DFT results

With optB88-vdW, we obtain for TaTiVGe3 (#44) an atomic volume of 17.4 Å^3/atom.

With r2SCAN, we obtain for Hf2B3 (#63) an atomic volume of 11.0 Å^3/atom.

Calculations on C4H6N2S2Sn (#59) (at a pressure of 1 GPa) with HSE06+D3 yield an atomic volume of 13.1 Å^3/atom. As measured, C4H6N2S2Sn (Pmmn) at ambient pressure has a volume of 13.92 Å³/atom (174 K, diffraction).

Calculations on In3PAs2 (Imm2) (+0.8% biaxial strain in the (001) plane) with GFN1-xTB (tight binding) yield an atomic volume of 27.7 Å^3/atom.

Calculations on AgCNSe (#58) with r2SCAN yield an atomic volume of 22.3 Å^3/atom.

Calculations on SnAu2Sb (#123) with PBEsol+D3(BJ) yield an atomic volume of 21.7 Å^3/atom.

With LDA, we obtain for Be2SeS (#115) an atomic volume of 15.1 Å^3/atom.

With HSE06, we obtain for chalcopyrite magnesium germanium phosphide (at a pressure of 6 GPa) an atomic volume of 20.4 Å^3/atom.

Calculations on RuNiCu3Al5 (P4mm) with HSE06 yield an atomic volume of 13.0 Å^3/atom.

With PBEsol, we obtain for ZnSnEu3Te5 (#160) (at a pressure of 1 GPa) an atomic volume of 29.8 Å^3/atom.

With PBEsol, we obtain for Bi7O5F11 (#5) an atomic volume of 14.7 Å^3/atom. When Bi7O5F11 (C2) is measured, the volume is 14.85 Å³/atom (293 K, diffraction).

With PET-OMAD-S (machine-learned potential), we obtain for tellurium (#221) (at a pressure of 6 GPa) an atomic volume of 28.3 Å^3/atom. As measured, Te (P3121) at ambient pressure has a volume of 33.99 Å³/atom (diffraction).

With LAK, we obtain for MgGeAs2 (I-42d) an atomic volume of 25.6 Å^3/atom.

Calculations on ZrHfN2 (#12) with PET-OMAD-S (machine-learned potential) yield an atomic volume of 11.6 Å^3/atom.

Calculations on Cd2Mg3S2Te3 (#8) with PBEsol yield an atomic volume of 29.1 Å^3/atom.

Calculations on Co2Ni2Ru3 (#12) with PBEsol yield an atomic volume of 11.7 Å^3/atom.

Calculations on SnCdLi2S4 (#121) with PBEsol+D3(BJ) yield an atomic volume of 21.4 Å^3/atom. As measured, SnCdLi2S4 (Pmn21) has a volume of 22.48 Å³/atom (296 K, diffraction).

With PBEsol, we obtain for RuTiSi (#62) (ε_[010] = -2%, uniaxial) an atomic volume of 14.1 Å^3/atom. Measurements on unstrained RuTiSi (Ima2) find a volume of 14.16 Å³/atom (diffraction).

Calculations on LuBiC3N6 (R3) with HSE06 yield an atomic volume of 16.4 Å^3/atom.

With r2SCAN, we obtain for GaSn2Ti3Zr3 (#189) an atomic volume of 20.1 Å^3/atom.

With BEEF-vdW, we obtain for tetragonal indium monotelluride (#140) (-0.8% (100) biaxial strain) an atomic volume of 35.0 Å^3/atom. In experiments on unstrained InTe (Fm-3m), the volume is 29.22 Å³/atom (diffraction).

With PBEsol, we obtain for Sn2Ag3Co3 (#115) an atomic volume of 14.9 Å^3/atom.

Calculations on Ni6CrTa (#25) with PBEsol yield an atomic volume of 11.2 Å^3/atom.

With MACE-MPA-0 (machine-learned potential), we obtain for Sr2Cu3O5 (Cmmm) an atomic volume of 13.6 Å^3/atom.

Calculations on BSb (P42/mnm) with PET-OMAD-S (machine-learned potential) yield an atomic volume of 18.8 Å^3/atom.

Calculations on HgCuAgSiSe4 (#82) with PET-OMAD-S (machine-learned potential) yield an atomic volume of 23.5 Å^3/atom.

Calculations on CaBa4Te5 (#166) (+3% (0001) biaxial strain) with r2SCAN yield an atomic volume of 42.9 Å^3/atom.

With PBEsol, we obtain for neptunium (#129) an atomic volume of 17.7 Å^3/atom. Experimentally, Np (Pnma) has a volume of 19.22 Å³/atom (diffraction).

Calculations on Al2Ni2PtCu (#38) (ε_[001] = -0.8%, uniaxial) with PET-OMat-S (machine-learned potential) yield an atomic volume of 12.8 Å^3/atom.

With EAM (force field), we obtain for AlCuAgPt (#47) (+1.6% (001) biaxial strain) (remark: doubtful: it relaxed to a cell whose proportions differ from the given one's by over 8%) an atomic volume of 14.8 Å^3/atom.

With PET-OMat-S (machine-learned potential), we obtain for La4AgPdSn8 (Cm) an atomic volume of 27.9 Å^3/atom.

Calculations on Y6Mg2N (#225) (-2.4% (001) biaxial strain) with HSE06 yield an atomic volume of 26.1 Å^3/atom.